Simulation summary

Compound, Space group, Theory, Remark, Result, experimental value
tetragonal MgZr₂Ge, P4/mmm, r2SCAN, -, volumetric mass density 5.882 g/cm3; average nearest-neighbour interatomic distance 3.028 Å; unit-cell parameter a 4.303 Å; unit cell dimension c 4.261 Å; Ge-site bond length averaged over the 12 nearest neighbours 3.033 Å, -
monoclinic MgPSe₂Br, C2/m, r2SCAN, -, volumetric mass density 3.840 g/cm3; average nearest-neighbour interatomic distance 2.440 Å; unit-cell parameter a 13.44 Å; b lattice parameter 3.692 Å; unit cell dimension c 10.22 Å; conventional-cell β 90.52 °, -
trigonal Rb₂LaAgI₆, P3̄m1, r2SCAN, -, volumetric mass density 4.346 g/cm3; average nearest-neighbour interatomic distance 3.292 Å; unit-cell parameter a 8.490 Å; unit cell dimension c 7.217 Å; Rb-site bond length averaged over the 12 nearest neighbours 4.282 Å, -
As2SO, P-1, rVV10, -, volumetric mass density 3.883 g/cm3; average nearest-neighbour interatomic distance 1.993 Å; unit-cell parameter a 5.349 Å; b lattice parameter 5.410 Å; unit cell dimension c 6.455 Å; average bond length from S to its 2 closest atoms 2.348 Å, -
In3PAsBi, Imm2, r2SCAN, -, volumetric mass density 5.971 g/cm3; average nearest-neighbour interatomic distance 2.671 Å; unit-cell parameter a 4.418 Å; b lattice parameter 4.419 Å; unit cell dimension c 18.78 Å; Bi-site bond length averaged over the 4 nearest neighbours 2.854 Å, -
trigonal Ba₂AlAu, P3m1, r2SCAN, -, volumetric mass density 4.985 g/cm3; average nearest-neighbour interatomic distance 2.940 Å; unit-cell parameter a 4.499 Å; unit cell dimension c 9.474 Å; Al-site bond length averaged over the 3 nearest neighbours 2.644 Å, -
hexagonal YCuSi, P6̄m2, PBEsol, -, volumetric mass density 5.562 g/cm3; average nearest-neighbour interatomic distance 2.570 Å; unit-cell parameter a 4.071 Å; unit cell dimension c 3.755 Å; Cu-site bond length averaged over the 3 nearest neighbours 2.350 Å, -
SnIn2Te4, R-3m, r2SCAN+rVV10, -, volumetric mass density 6.452 g/cm3; average nearest-neighbour interatomic distance 2.970 Å; unit-cell parameter a 4.299 Å; unit cell dimension c 41.42 Å; In-site bond length averaged over the 6 nearest neighbours 3.030 Å, -
Mg2ZnP2, P3m1, r2SCAN, -, volumetric mass density 3.194 g/cm3; average nearest-neighbour interatomic distance 2.518 Å; unit-cell parameter a 4.014 Å; unit cell dimension c 6.555 Å; P-site bond length averaged over the 7 nearest neighbours 2.625 Å, -
monoclinic Ba₄FeCoO₆, C2/m, r2SCAN, -, volumetric mass density 6.164 g/cm3; average nearest-neighbour interatomic distance 2.192 Å; unit-cell parameter a 5.594 Å; b lattice parameter 13.10 Å; unit cell dimension c 5.593 Å; conventional-cell β 92.58 °, -
rhombohedral CuGePTe, R3m, r2SCAN, -, volumetric mass density 5.295 g/cm3; average nearest-neighbour interatomic distance 2.345 Å; unit-cell parameter a 4.014 Å; unit cell dimension c 19.88 Å; Te-site bond length averaged over the 4 nearest neighbours 2.528 Å, -
monoclinic Pt₂Ge₂TeS, P2₁, r2SCAN, -, volumetric mass density 10.07 g/cm3; average nearest-neighbour interatomic distance 2.467 Å; unit-cell parameter a 6.114 Å; b lattice parameter 6.126 Å; unit cell dimension c 6.119 Å; conventional-cell β 91.49 °, -
tetragonal Rb₂AgF₅, P4/mmm, r2SCAN, -, volumetric mass density 3.953 g/cm3; average nearest-neighbour interatomic distance 2.270 Å; unit-cell parameter a 5.980 Å; unit cell dimension c 4.391 Å; Ag-site bond length averaged over the 6 nearest neighbours 2.063 Å, -
cubic CrCu₃, Pm3̄m, r2SCAN, not the ground state, volumetric mass density 8.033 g/cm3; average nearest-neighbour interatomic distance 2.608 Å; unit-cell parameter a 3.688 Å; Cu-site bond length averaged over the 12 nearest neighbours 2.608 Å, -
monoclinic LaYTl₂Te₂S₂, P2/m, r2SCAN, -, volumetric mass density 6.019 g/cm3; average nearest-neighbour interatomic distance 3.027 Å; unit-cell parameter a 7.546 Å; b lattice parameter 4.318 Å; unit cell dimension c 8.424 Å; conventional-cell β 106.1 °, -
chalcopyrite magnesium silicon phosphide, -, r2SCAN, -, volumetric mass density 2.285 g/cm3; average nearest-neighbour interatomic distance 2.323 Å; unit-cell parameter a 5.713 Å; unit cell dimension c 10.18 Å; Mg-site bond length averaged over the 4 nearest neighbours 2.541 Å, "density 2.29 g/cm³ (chalcopyrite, from lattice constants), a = 5.721 Å"
MgAl3, Pm-3m, r2SCAN, -, volumetric mass density 2.536 g/cm3; average nearest-neighbour interatomic distance 2.899 Å; unit-cell parameter a 4.100 Å; Al-site bond length averaged over the 12 nearest neighbours 2.899 Å, -
Ti4Si3GeTe4, I-42m, PBEsol, -, volumetric mass density 6.400 g/cm3; average nearest-neighbour interatomic distance 2.660 Å; unit-cell parameter a 5.083 Å; unit cell dimension c 17.25 Å; average bond length from Ge to its 8 closest atoms 2.615 Å; average bond length from Si to its 8 closest atoms 2.606 Å, -
hexagonal SrZnSn, P6₃/mmc, r2SCAN, -, volumetric mass density 5.331 g/cm3; average nearest-neighbour interatomic distance 2.946 Å; unit-cell parameter a 4.608 Å; unit cell dimension c 9.205 Å; Zn-site bond length averaged over the 10 nearest neighbours 3.369 Å, -
cubic La₃YP₄, Pm3̄m, r2SCAN, -, volumetric mass density 4.890 g/cm3; average nearest-neighbour interatomic distance 2.990 Å; unit-cell parameter a 5.979 Å; average bond length from La to its 6 closest atoms 2.990 Å; average bond length from Y to its 6 closest atoms 2.990 Å, -
rhombohedral CsNaS, R3̄m, r2SCAN, -, volumetric mass density 3.011 g/cm3; average nearest-neighbour interatomic distance 2.934 Å; unit-cell parameter a 4.951 Å; unit cell dimension c 29.30 Å; Na-site bond length averaged over the 4 nearest neighbours 2.947 Å, -
orthorhombic Si₃GeO₈, Pmmm, r2SCAN, -, volumetric mass density 4.827 g/cm3; average nearest-neighbour interatomic distance 1.780 Å; unit-cell parameter a 2.719 Å; b lattice parameter 5.989 Å; unit cell dimension c 6.018 Å; Si-site bond length averaged over the 6 nearest neighbours 1.792 Å, -
HfTiWSi6, P2, r2SCAN, -, volumetric mass density 7.438 g/cm3; average nearest-neighbour interatomic distance 2.548 Å; unit-cell parameter a 4.755 Å; b lattice parameter 6.562 Å; unit cell dimension c 4.757 Å; conventional-cell β 119.5 °, -
tetragonal Ca₂La₄Ge₂ON, I4/mmm, r2SCAN, -, volumetric mass density 5.643 g/cm3; average nearest-neighbour interatomic distance 2.630 Å; unit-cell parameter a 7.074 Å; unit cell dimension c 9.539 Å; Ge-site bond length averaged over the 12 nearest neighbours 3.483 Å, -